| formula | space group | case | expt. | method | remark | result |
|---|---|---|---|---|---|---|
| CdSiF6 | R-3, #148 | - | - | DFT-HSE06 | - | CBM effective mass 0.60 mₑ |
| Cs2AgF5 | P4/mmm, #123 | - | - | PET-MAD-S 1.6 (machine-learned potential) | - | ΔEf -2.18 eV atom⁻¹ |
| Ti2VZn | Cmmm, #65 | - | - | SG4 | - | near-Fermi-level density of states (DOS, window half-width ≈ 0.4 eV) 1.390 states/eV per atom |
| NaInSnF6 | P312 | - | - | DFT-r2SCAN | without LO-TO splitting | highest optical phonon frequency at Γ 544 cm⁻¹ |
| chalcopyrite MgSiP2 | I-42d | -1% uniaxial strain along [110] | unstrained MgSiP2 (I-42d): electronic permittivity 7.423 (single crystal, in the basal plane, ellipsometry) | r²SCAN+D3(BJ) | - | average high-frequency dielectric constant 7.708; n∞ (orientational average) 2.776 |
| Bi2O2Se | I4/mmm, #139 | +1.5% shear strain between [001] and [110] | - | AM05 | - | strain-induced change in total energy 0.228 meV atom⁻¹; tangential stress 0.266 GPa |
| Si3C | P3m1 | at 5 GPa | - | GFN1-xTB (tight binding) | - | near-Fermi-level density of states (DOS, window half-width ≈ 0.2 eV) 0.080 states/eV per atom |
| In2PbF4 | I4/mmm, #139 | - | - | r²SCAN+rVV10 | - | ΔEf -2.16 eV atom⁻¹ |
| CuBiS2 | Pnma | -2.4% uniaxial strain along [001] | CuBiS2 (Pnma): a = 6.134, b = 3.911, c = 14.548 Å (diffraction, on the paper's own axes); unstrained CuBiS2 (emplectite, Pnma): density 6.38 g/cm³ (298 K, specific gravity) | DFT-r2SCAN | - | a 6.263 Å; b 3.952 Å; c-axis length 14.11 Å; mass per unit volume 6.402 g/cm^3; mean distance to the closest neighbouring atom 2.366 Å; shortest Bi nearest-neighbour distance 2.570 Å |
| LaAlTa2O8 | Imm2, #44 | - | - | DFT-PBEsol | - | transverse acoustic velocity vT in polycrystalline form 2.570 km/s; Debye temperature derived from elastic moduli 366.1 K |
| NaSbSe3 | C2/m, #12 | on the lattice of NaPSe3 | - | HLE17 | - | calculated Eg 0.95 eV |
| Ba2CuAgN | P4/mmm | - | - | DFT-r2SCAN | doubtful: two programs disagree under PBEsol | average nearest-neighbor distance at the 2-coordinate Cu site 1.865 Å |
| stannite Cu2ZnGeSe4 | I-42m, #121 | - | Cu2ZnGeSe4 (I-4): band gap 1.38 eV (powder, diffuse reflectance) | DFT-HSE06 | - | calculated minimum direct energy gap 0.873 eV |
| InCuSe2 | R-3m, #166 | on the lattice of YCuSe2 | - | DFT-PBEsol | - | near-Fermi-level density of states (DOS, window half-width ≈ 0.2 eV) 0.149 states/eV per atom; avg. Fermi velocity vF 2.647 10⁵ m/s |
| BaPbF4 | P4/mmm, #123 | - | - | DFT-PBEsol | - | a 4.253 Å; c-axis length 6.005 Å; mass per unit volume 6.430 g/cm^3; mean distance to the closest neighbouring atom 2.583 Å |
| ordered Ba0.25Ca0.75Te | Pm-3m, #221 | on the lattice of BaSr3Te4 | - | PBEsol+D3 | - | calculated minimum direct energy gap 1.854 eV |
| 2H-WSe2 | - | - | volume 20.26 Å³/atom (diffraction) | optB88-vdW | - | mean atomic volume 21.1 A^3/atom |
| IrW3O8 | Immm | - | - | DFT-r2SCAN | doubtful: the cells may differ in a second way, such as a distortion that only some of them made, so their differences needn't come from the stated change | highest Γ-point phonon frequency of the simulation cell 900.0 cm⁻¹ |
| LuAgCuZn3 | Amm2, #38 | - | - | DFT-PBEsol | - | near-Fermi-level density of states (DOS, window half-width ≈ 0.4 eV) 0.408 states/eV per atom; highest Γ-point phonon frequency of the simulation cell 271.7 cm⁻¹ |
| ordered MgMnSi0.5Ge0.5 | Imma, #74 | - | - | DFT-PBEsol | not the ground state | calculated Eg 0.00 eV |
| CaAl2P2 | R-3m, #166 | - | - | HLE17 | - | harmonic mean of the directional hole effective masses 0.295 mₑ |
| CuNi2Sn | P4/mmm, #123 | - | - | DFT-HSE06 | - | calculated Eg 0.00 eV |
| TiPtAl2 | P4/mmm | - | - | DFT-r2SCAN | doubtful | isotropically averaged Drude plasma energy 3.725 eV; ħω_p,ab 3.394 eV |
| Y2Se3 | C2/m, #12 | - | - | DFT-PBEsol | - | average high-frequency dielectric constant 7.605; n∞ (orientational average) 2.758 |
| ordered Cs0.2K0.4Na0.4H | C2/m, #12 | - | - | DFT-r2SCAN | - | average high-frequency dielectric constant 2.739; n∞ (orientational average) 1.655 |
| CuY3N2S2 | P-4m2, #115 | - | - | LAK | - | ΔEf -1.54 eV atom⁻¹ |
| Mo6GaSb | Pm-3, #200 | - | - | LAK | - | ΔEf -0.04 eV atom⁻¹ |
| SrAuZnSi2 | I-4m2 | - | - | SevenNet-l3i5 (machine-learned potential) | - | ΔEf -0.44 eV atom⁻¹ |
| B4P2AsSb | P-4m2, #115 | - | - | DFT-HSE06 | - | min. optical phonon freq. at Γ (imag. as negative) 133.4 cm⁻¹ |
| LaTaO4 | Cmc21, #36 | +2% uniaxial strain along [010] | unstrained LaTaO4 (Cmc21): volume 13.61 Å³/atom (diffraction) | DFT-PBEsol | - | mean atomic volume 13.7 A^3/atom |
| LiSrSb | P63/mmc, #194 | - | - | DFT-r2SCAN | - | E_onset (α = 10 μm⁻¹) 2.300 eV; optical reflectivity at a wavelength of 589 nm 33.82 %; n at 589 nm 3.763; absorption index k at 589 nm 0.243; n at 193 nm 1.074; absorption index k at 193 nm 1.939 |
| Ga4AlPN3Sb | Cm, #8 | - | - | DFT-PBEsol | doubtful: the cell and its end members may not have kept one structure | mixing enthalpy with respect to Imm2 Ga4AlP4Sb and Imm2 Ga4AlN4Sb 89.03 meV atom⁻¹ |